When Mg6ZnO7 in R-3m (+0.8% uniaxial strain along [0001]) is calculated with PET-OMAD-S+D3(BJ) (machine-learned potential), the atomic volume is 9.2 Å^3/atom.
We ran PET-OMAD-S (machine-learned potential) on Al4P2AsSb in #8 (uniaxial strain ε = +3% along [010]) and found that its atomic volume is 23.3 Å^3/atom.
When intermetallic W7Mo in #115 (uniaxial strain ε = +2% along [110]) is calculated with EAM (force field), the atomic volume is 16.7 Å^3/atom.
We ran DFT (PBEsol) on HfVCSi in #160 and found that its atomic volume is 13.3 Å^3/atom.
When MgCd3S4 in Amm2 (-4.5% uniaxial strain along [001]) is calculated with DFT (PBE), the atomic volume is 24.9 Å^3/atom.
When the potassium strontium tin bromide K2SrSnBr6 in #83 (under 4 GPa pressure) is calculated with PBE+D3, the atomic volume is 32.5 Å^3/atom.
When SnSi3CGe3 in #8 (+1.5% (001) biaxial strain) is calculated with DFT (PBE), the atomic volume is 20.8 Å^3/atom.
When AuGaBr4 in Cmmm is calculated with PBE+D3(BJ), the atomic volume is 27.9 Å^3/atom.
We ran DFT (PBEsol) on Ti4In2BO in #164 and found that its atomic volume is 15.0 Å^3/atom.
When the tantalum niobium vanadium nitride TaNbV2N4 in #25 (+3% (001) biaxial strain) is calculated with PET-OMat-S (machine-learned potential), the atomic volume is 10.3 Å^3/atom.
We ran r2SCAN meta-GGA on intermetallic IrRh2Sn in #139 (uniaxial strain ε = +1.2% along [001]) and found that its atomic volume is 15.3 Å^3/atom.
We ran rev-vdW-DF2 on Mo2SSe2Te in #156 (+0.5% (0001) biaxial strain) and found that its atomic volume is 21.0 Å^3/atom.
We ran PET-OMAD-S (machine-learned potential) on paraelectric LiNbO3 in #167 and found that its atomic volume is 10.6 Å^3/atom. In experiments on LiNbO3 (R-3c), the volume is 10.29 Å³/atom (diffraction).
When cubic perovskite SrRuO3 is calculated with MACE-MPA-0 (machine-learned potential), the atomic volume is 12.6 Å^3/atom. In the lab, SrRuO3 (Pnma) shows a volume of 12.08 Å³/atom (diffraction).
When the scandium bismuth iron oxide ScBiFe2O6 in #146 is calculated with DFT (PBEsol), the atomic volume is 11.4 Å^3/atom.
We ran DFT (PBEsol) on Se2MoO9 in Cmmm (at 9 GPa) and found that its atomic volume is 12.3 Å^3/atom.
We ran DFT (PBE) on rock-salt GaN in Fm-3m and found that its atomic volume is 9.8 Å^3/atom. Experiment gives GaN (P63mc) a volume of 11.52 Å³/atom (diffraction).
When the barium silver antimonide Ba2AgSb in #225 (-0.5% (110) biaxial strain) is calculated with MACE-MPA-0 (machine-learned potential), the atomic volume is 37.2 Å^3/atom.
We ran DFT (PBEsol) on TiCoGe in P-62m and found that its atomic volume is 13.3 Å^3/atom.
We ran DFT (PBEsol) on ZnGeSn2N4 in #82 (-1.6% (001) biaxial strain) and found that its atomic volume is 13.9 Å^3/atom.
We ran Tersoff (force field) on GeSi3 in Pm (-3% biaxial strain in the (001) plane) and found that its atomic volume is 19.7 Å^3/atom.
When Mg3SSe2 in #119 is calculated with r2SCAN meta-GGA, the atomic volume is 25.0 Å^3/atom.
When Mg2Zn3O5 in R-3m (-1% uniaxial strain along [11-20]) is calculated with rigid-ion Morse (force field), the atomic volume is 9.2 Å^3/atom.
When TaVSe5 in I4mm (at 0.5 GPa) is calculated with DFT (PBE), the atomic volume is 37.2 Å^3/atom.
When Si2GeSn in #51 is calculated with DFT (PBE), the atomic volume is 24.8 Å^3/atom.
When defect chalcopyrite CdGa2Se4 in #82 (-3% (001) biaxial strain) is calculated with r2SCAN meta-GGA, the atomic volume is 25.4 Å^3/atom. In the lab, unstrained CdGa2Se4 (I-4) shows a volume of 25.28 Å³/atom (diffraction).
When the zirconium hafnium oxide ZrHfO4 in #115 is calculated with MACE-MPA-0 (machine-learned potential), the atomic volume is 11.5 Å^3/atom.
When tetragonal rutile SnO2 (-2% (110) biaxial strain) is calculated with r²SCAN+SOC, the atomic volume is 11.7 Å^3/atom. Experiment gives unstrained SnO2 (P42/mnm) a volume of 11.91 Å³/atom (diffraction).
We ran DFT-LDA on Zn2AsBr in #156 and found that its atomic volume is 23.7 Å^3/atom.
When the hafnium zirconium titanium nitride HfZr2TiN4 in #25 is calculated with DFT (PBEsol), the atomic volume is 11.1 Å^3/atom.
When GeSi2O6 in #21 (-0.75% (001) biaxial strain) is calculated with DFT (PBEsol), the atomic volume is 14.6 Å^3/atom.
We ran EAM (force field) on C14 TiFe2 (+1% (11-20) biaxial strain) and found that its atomic volume is 13.4 Å^3/atom. In experiments on unstrained TiFe2 (P63/mmc), the volume is 12.89 Å³/atom (diffraction).